Task: estimate the SCAN result for Ta2VC3 [C2/m, #12] (chemically ordered, C2/m) (remark: doubtful: it includes the strain energy of another functional's geometry).
Answer: energy relative to the Immm order -1.127 meV/atom

Q: What does PBEsol give for MgLaAlO4 [I4mm, #107]?
A: The mean electron mass is 0.35 electron masses.

Task: estimate the PET-OMat-S (machine-learned potential) result for PtNi2CuAl2 [P4mm].
Answer: lowest optical phonon at the zone centre (negative if imaginary) 105.0 cm⁻¹

Task: estimate the PBEsol result for MnCuGa2 [P4/mmm].
Answer: energy of formation -0.10 eV per atom

Task: estimate the GW (G0W0@PBE) result for CaCd2P2 [P-3m1, #164] (uniaxial [11-20] strain of +1.6%).
Answer: computed smallest direct gap 1.349 eV
When unstrained CaCd2P2 (P-3m1) is measured, the band gap is 1.58 eV (powder, photoluminescence).

Q: What does r2SCAN+rVV10 give for MoVS2Te2 [P3m1, #156]?
A: The net moment is 0.15 μB per atom.

Q: What does r²SCAN give for Ag7Cd [Cmmm] (+2% biaxial strain in the (010) plane)?
A: The density of states within about 0.2 eV of the Fermi level is 0.248 states/eV per atom.

Q: What does LDA give for NaAg3Li4S4 [P-43m, #215] (-1% isotropic strain within the (001) plane)?
A: The volume is 17.0 Å³ per atom.

Q: What does PBEsol give for Ge2Bi2Te5 [Cm, #8]?
A: The volume is 31.3 Å³ per atom.

Q: What does PBEsol give for BaSi [Cmcm, #63]?
A: The density is 4.573 g/cm³, the mean distance to the nearest neighbour is 2.908 Å, the lattice constant a is 4.939 Å, the lattice constant b is 11.94 Å, the lattice constant c is 4.075 Å and the mean distance from the Ba site to its 15 nearest neighbours is 3.758 Å.
As measured, BaSi (Cmcm) has a density of 4.433 g/cm³ (X-ray) and a = 5.028, b = 11.929, c = 4.131 Å (diffraction, on the paper's own axes).

Q: What does LDA give for Pb2SnTiO6 [P4/mmm, #123]?
A: The mean electron mass is 0.71 electron masses.

Task: estimate the r2SCAN+D3(BJ) result for Na4SSe [P4/mmm, #123] (-2% isotropic strain within the (001) plane).
Answer: energy relative to the unstrained cell 4.082 meV/atom and mean in-plane stress, positive in tension -1.283 GPa

Task: estimate the PBEsol result for a 2D form of VSnS4.
Answer: net moment 0.11 μB per atom

Task: estimate the PBE result for Nd2FeCo3Si4 [P-4m2, #115].
Answer: lattice constant a 3.962 Å and lattice constant c 9.912 Å

Q: What does rigid-ion Morse (force field) give for θ-Al2O3 [C2/m] (+1% uniaxial strain along [010], other dimensions held)?
A: The lowest optical phonon at the zone centre (negative if imaginary) is 178.2 cm⁻¹.

Task: estimate the PBEsol result for L10 NiFe.
Answer: density of states within about 0.2 eV of the Fermi level 0.621 states/eV per atom, mean Fermi velocity 4.495 10⁵ m/s, spin polarisation near the Fermi level -34.97 % and largest spin moment on one atom 2.562 μB
Experiment gives Fe0.5Ni0.5 (alloy, Fm-3m) an ordered moment of 2.6 μB (for Fe, neutron diffraction and magnetometry).

Q: What does LAK give for cubic LaAlO3 (+0.5% isotropic strain within the (001) plane)?
A: The volume is 11.1 Å³ per atom.
When unstrained LaAlO3 (Pm-3m) is measured, the volume is 11.11 Å³/atom (diffraction).

Q: What does HSE06@PBE give for La3YO6 [P3m1, #156] (uniaxial [1-100] strain of -2%)?
A: The computed smallest direct gap is 5.904 eV.

Q: What does PBEsol give for Ba2LaNbO6 [C2/m] (-1.5% biaxial strain in the (010) plane) (remark: doubtful)?
A: The hole mass (harmonic mean over directions) is 1.339 m_e.

Q: What does Tersoff (force field) give for Ge7Si [Pmm2, #25] (-1.5% isotropic strain within the (100) plane)?
A: The energy relative to the unstrained cell is 5.914 meV/atom and the mean in-plane stress, positive in tension is -2.889 GPa.

Task: estimate the PBEsol result for a 2D form of In2TeSe (uniaxial strain of -1% in the sheet plane, transverse to the shortest primitive vector).
Answer: energy relative to the unstrained cell 0.530 meV/atom and uniaxial stress, positive in tension -0.460 N/m

Q: What does AM05 give for InBN2 [P3m1, #156]?
A: The hole mass (harmonic mean over directions) is 0.367 m_e.

Q: What does MS2 give for δ-AuSn?
A: The density of states within about 0.2 eV of the Fermi level is 0.329 states/eV per atom and the mean Fermi velocity is 11.34 10⁵ m/s.

Q: What does PET-OMAD-S+D3(BJ) (machine-learned potential) give for InGaAl2Sb4 [P1] (P1 order with 54% unlike pairs)?
A: The shear modulus (Hill average) is 25.53 GPa, the Young's modulus (Hill average) is 65.77 GPa, the highest zone-centre vibration of the computed cell is 327.2 cm⁻¹, the energy relative to the Cm order with 46% unlike pairs is 1.866 meV/atom, the Poisson's ratio (Hill average) is 0.288 and the Vickers hardness (empirical estimate) is 3.855 GPa.

Task: estimate the r2SCAN+rVV10 result for TiMoTe4 [P-6m2, #187] (+3% isotropic strain within the (0001) plane).
Answer: density of states within about 0.2 eV of the Fermi level 0.264 states/eV per atom

Q: What does MACE-MPA-0 (machine-learned potential) give for Mo2Co3Pt3 [Pmmm] (remark: without LO-TO splitting)?
A: The top optical phonon is 207 cm⁻¹.

Q: What does r²SCAN give for Ge2ZrTiO8 [P2]?
A: The computed smallest direct gap is 3.235 eV.

Q: What does rev-vdW-DF2 give for Zr3CN2 [P-3m1, #164]?
A: The computed band gap is 0.00 eV.

Task: estimate the PBE result for KLiNb2O6 [R32] (remark: doubtful: it includes the strain energy of another functional's geometry).
Answer: energy of formation -2.44 eV per atom

Q: What does PBEsol give for Pd3Ir3GeSi2 [P-6, #174]?
A: The volume is 14.3 Å³ per atom.

Task: estimate the PBE+U result for Gd2Rh15Ga2C3 [R-3m, #166].
Answer: lattice constant a 9.177 Å and lattice constant c 13.60 Å

Q: What does GW (G0W0@PBE) give for Li2ClBr [R-3m, #166] ([1-100]–[0001] shear strain: +2.25%)?
A: The computed band gap is 7.34 eV.